Within r²SCAN, magnesium tantalate (space group P4_2/mnm) (-4.5% biaxial strain in the (001) plane) is found to have an atomic volume of 11 Å³ per atom. As measured, unstrained MgTa2O6 (P42/mnm) has a volume of 11.38 Å³/atom (diffraction). tin selenide (space group P2_1/m) (-3% uniaxial strain along [100], other dimensions held) was studied in SOGGA, where its computed band gap equals 0.2 eV. In experiments on unstrained SnSe (orthorhombic distorted rock salt), the band gap is 0.9 eV (300 K, indirect). Pb5SO8 (space group P21/c) was studied in optB88-vdW, where its computed band gap equals 2.4 eV. Au2CO3 (space group P2_1/m) was studied in GGA-PBEsol, where its formation energy equals -0.5 eV atom⁻¹.